DFT-LDA run on Pb2MgS3 (lead magnesium sulfide) (#164) finished: volume per atom = 22.2 Å³/atom
GGA-PBEsol run on InTlS2 (I4/mcm) finished: volume per atom = 25.2 Å³/atom; vs expt.: InTlS2 (P63/mmc): volume 23.63 Å³/atom (diffraction)
MACE-MPA-0 (machine-learned potential) run on Ni3S (nickel sulfide) (#63) (remark: doubtful: it relaxed to a cell whose proportions differ from the given one's by over 8%) finished: volume per atom = 12.1 Å³/atom
r2SCAN+D3(BJ) run on Hf2Se3S (P-3m1) finished: volume per atom = 24.6 Å³/atom